Simulation summary

- ordered Hf₀.₂₅Zr₀.₇₅O₂ [P4̄m2], +0.8% biaxial strain in the (110) plane: PBEsol lattice constant a 3.588 Å, lattice constant c 10.42 Å, density 7.181 g/cm³, mean distance to the nearest neighbour 2.071 Å, shortest distance from Zr to its first shell of neighbours 2.072 Å, longest distance from Zr to its first shell of neighbours 2.073 Å
- GaAl3P2Sb2 [P-4m2], +3% biaxial strain in the (001) plane: PBE lattice constant a 4.276 Å, lattice constant c 11.28 Å, density 3.671 g/cm³, mean distance to the nearest neighbour 2.539 Å, shortest distance from Al to its first shell of neighbours 2.464 Å, longest distance from Al to its first shell of neighbours 2.665 Å
- InGa5As5Sb [P3m1], -1.2% biaxial strain in the (0001) plane: r2SCAN lattice constant a 4.053 Å, lattice constant c 20.47 Å, density 5.474 g/cm³, mean distance to the nearest neighbour 2.480 Å, shortest distance from In to its first shell of neighbours 2.563 Å, longest distance from In to its first shell of neighbours 2.643 Å
- YAlO₃ (yttrium orthoaluminate) [R3̄c]: PBE lattice constant a 5.305 Å, lattice constant c 12.75 Å, density 5.254 g/cm³, mean distance to the nearest neighbour 1.975 Å, shortest distance from Al to another atom 1.908 Å; vs measured: YAlO3 (orthorhombic, Pnma): density 5.35 g/cm³ (single crystal, undoped)
- ordered Ga₀.₅Al₀.₅N [Pm]: LDA lattice constant a 5.059 Å, lattice constant b 3.124 Å, lattice constant c 10.82 Å, density 4.844 g/cm³, mean distance to the nearest neighbour 1.893 Å, β of the conventional cell 90.00 °
- Ti₃Nb [Imm2]: PBE lattice constant a 2.819 Å, lattice constant b 9.443 Å, lattice constant c 5.270 Å, density 5.599 g/cm³, mean distance to the nearest neighbour 2.756 Å, shortest distance from Ti to its first shell of neighbours 2.739 Å
- CeNO4 [Cmcm], +3% uniaxial strain along [100]: PBE lattice constant a 5.444 Å, lattice constant b 9.029 Å, lattice constant c 8.443 Å, density 3.491 g/cm³, mean distance to the nearest neighbour 1.566 Å, shortest distance from N to its first shell of neighbours 1.290 Å
- Hf₄N₃ [I4/mmm], -1.5% uniaxial strain along [001]: PBEsol lattice constant a 4.502 Å, lattice constant c 8.896 Å, density 13.92 g/cm³, mean distance to the nearest neighbour 2.189 Å, shortest distance from Hf to its first shell of neighbours 2.143 Å, longest distance from Hf to its first shell of neighbours 2.253 Å
- FePt2Ni5 [P4/mmm], -0.75% biaxial strain in the (001) plane: PBEsol lattice constant a 5.070 Å, lattice constant c 3.641 Å, density 13.12 g/cm³, mean distance to the nearest neighbour 2.530 Å, shortest distance from Ni to its first shell of neighbours 2.526 Å, longest distance from Ni to its first shell of neighbours 2.559 Å
- ordered TiSi₀.₅Ge₀.₅ [Pmmm]: r2SCAN lattice constant a 3.653 Å, lattice constant b 3.776 Å, lattice constant c 4.424 Å, density 5.346 g/cm³, mean distance to the nearest neighbour 2.627 Å
- ordered Zr₀.₂₅Hf₀.₇₅O₂ [C222], -1% biaxial strain in the (010) plane: PBEsol lattice constant a 5.572 Å, lattice constant b 10.65 Å, lattice constant c 5.572 Å, density 7.579 g/cm³, mean distance to the nearest neighbour 2.037 Å, shortest distance from O to its first shell of neighbours 2.034 Å
- SrRuO₃ (SRO) [I4/mcm], +1% uniaxial strain along [110]: PBE lattice constant a 5.583 Å, lattice constant c 8.017 Å, density 6.291 g/cm³, mean distance to the nearest neighbour 2.117 Å, shortest distance from O to its first shell of neighbours 1.996 Å, longest distance from O to its first shell of neighbours 2.017 Å; vs measured: unstrained SrRuO3 (orthorhombic, Pnma): density 6.484 g/cm³
- cubic BaTiO3 [Pm-3m]: PBE lattice constant a 4.029 Å, density 5.919 g/cm³, mean distance to the nearest neighbour 2.182 Å, shortest distance from O to its first shell of neighbours 2.015 Å, longest distance from O to its first shell of neighbours 2.015 Å; vs measured: a = 4.01 Å (cubic perovskite), density 6 g/cm³ (cubic perovskite, approximate)
- Hf₃NbC₄ [Pm3̄m]: PBE lattice constant a 4.601 Å, density 11.53 g/cm³, mean distance to the nearest neighbour 2.301 Å, shortest distance from Nb to its first shell of neighbours 2.301 Å, longest distance from Nb to its first shell of neighbours 2.301 Å
- ordered In₀.₇₅Ga₀.₂₅Se [P3m1]: PBE+D3(BJ) lattice constant a 3.963 Å, lattice constant c 16.59 Å, density 5.372 g/cm³, mean distance to the nearest neighbour 2.616 Å
- SrCuNiAs2 [I-4m2], +1.5% biaxial strain in the (110) plane: PBEsol lattice constant a 4.137 Å, lattice constant c 10.48 Å, density 6.662 g/cm³, mean distance to the nearest neighbour 2.565 Å, shortest distance from Ni to its first shell of neighbours 2.405 Å, longest distance from Ni to its first shell of neighbours 2.405 Å
- ordered Sn₀.₅Ge₀.₅S, isolated sheet, -0.75% uniaxial strain in its plane, at right angles to a shortest lattice vector: rev-vdW-DF2 lattice constant a 3.875 Å, lattice constant b 4.280 Å, mean distance to the nearest neighbour 2.500 Å, height between the outermost atoms 8.281 Å, shortest distance from Sn to its first shell of neighbours 2.617 Å, longest distance from Sn to its first shell of neighbours 2.680 Å
- InGaAl₄N₆ [Cm], +1.6% biaxial strain in the (100) plane: PBEsol lattice constant a 11.60 Å, lattice constant b 3.236 Å, lattice constant c 7.684 Å, density 4.499 g/cm³, mean distance to the nearest neighbour 1.923 Å, shortest distance from In to its first shell of neighbours 2.105 Å
- NbReS₄ [P6̄m2], at 1 GPa: rev-vdW-DF2 lattice constant a 3.266 Å, lattice constant c 11.66 Å, density 6.278 g/cm³, mean distance to the nearest neighbour 2.432 Å, shortest distance from S to its first shell of neighbours 2.402 Å, longest distance from S to its first shell of neighbours 2.462 Å
- SnSSe [Cm]: PBEsol lattice constant a 12.85 Å, lattice constant b 7.490 Å, lattice constant c 7.482 Å, density 5.132 g/cm³, mean distance to the nearest neighbour 2.621 Å, β of the conventional cell 124.3 °
- Ti₃Co₃Ge₂Si [P6̄]: PBE lattice constant a 6.114 Å, lattice constant c 3.765 Å, density 6.726 g/cm³, mean distance to the nearest neighbour 2.424 Å, shortest distance from Ge to its first shell of neighbours 2.392 Å, longest distance from Ge to its first shell of neighbours 2.669 Å
- NaCoO₂ (sodium cobalt oxide) [Pmmn], +2% uniaxial strain along [001]: PBE lattice constant a 2.836 Å, lattice constant b 4.782 Å, lattice constant c 6.355 Å, density 4.389 g/cm³, mean distance to the nearest neighbour 2.006 Å, shortest distance from Co to its first shell of neighbours 1.887 Å
- FeB (iron monoboride) [Pnma]: PBEsol lattice constant a 5.318 Å, lattice constant b 2.939 Å, lattice constant c 3.958 Å, density 7.156 g/cm³, mean distance to the nearest neighbour 1.955 Å, shortest distance from Fe to its first shell of neighbours 2.117 Å; vs measured: a = 5.505 Å (powder XRD, on the paper's own axes), density 6.706 g/cm³ (X-ray)
- TiVO₄ [P2₁/c]: LDA lattice constant a 5.354 Å, lattice constant b 4.528 Å, lattice constant c 5.349 Å, density 4.617 g/cm³, mean distance to the nearest neighbour 1.890 Å, β of the conventional cell 115.4 °
- ordered Si₁.₅Ge₀.₅C [P3m1]: rev-vdW-DF2 lattice constant a 3.035 Å, lattice constant c 20.85 Å, density 3.612 g/cm³, mean distance to the nearest neighbour 1.984 Å, shortest distance from C to its first shell of neighbours 1.862 Å, longest distance from C to its first shell of neighbours 1.913 Å
- CaCdCl₄ [C2/m]: PBE+D3(BJ) lattice constant a 11.71 Å, lattice constant b 3.972 Å, lattice constant c 6.846 Å, density 3.131 g/cm³, mean distance to the nearest neighbour 2.670 Å, β of the conventional cell 101.3 °
- BiTiO₃ [Pm3̄m]: PBEsol lattice constant a 3.918 Å, density 8.414 g/cm³, mean distance to the nearest neighbour 2.121 Å, shortest distance from O to its first shell of neighbours 1.959 Å, longest distance from O to its first shell of neighbours 1.959 Å
- CrSSe [P3m1], -0.5% biaxial strain in the (0001) plane: rev-vdW-DF2 lattice constant a 3.374 Å, lattice constant c 22.11 Å, density 4.967 g/cm³, mean distance to the nearest neighbour 2.391 Å, shortest distance from Cr to its first shell of neighbours 2.315 Å, longest distance from Cr to its first shell of neighbours 2.502 Å
- α-manganese sulfate, no spin: r2SCAN lattice constant a 5.299 Å, lattice constant b 8.055 Å, lattice constant c 5.597 Å, density 4.198 g/cm³, mean distance to the nearest neighbour 1.564 Å; vs measured: MnSO4 (Cmcm): a = 5.267, b = 8.046, c = 6.848 Å (diffraction, on the paper's own axes); MnSO4 (α, Cmcm): density 3.46 g/cm³ (X-ray density, from lattice constants)
- ZrSn3S8 [R-3m]: PBEsol lattice constant a 7.327 Å, lattice constant c 17.91 Å, density 4.212 g/cm³, mean distance to the nearest neighbour 2.571 Å, shortest distance from Zr to its first shell of neighbours 2.575 Å, longest distance from Zr to its first shell of neighbours 2.575 Å
- Ni₂CuSn [F4̄3m]: PBE lattice constant a 6.005 Å, density 9.193 g/cm³, mean distance to the nearest neighbour 2.600 Å
- Ti₄C₃N [Pm3̄m]: PBEsol lattice constant a 4.271 Å, density 5.149 g/cm³, mean distance to the nearest neighbour 2.135 Å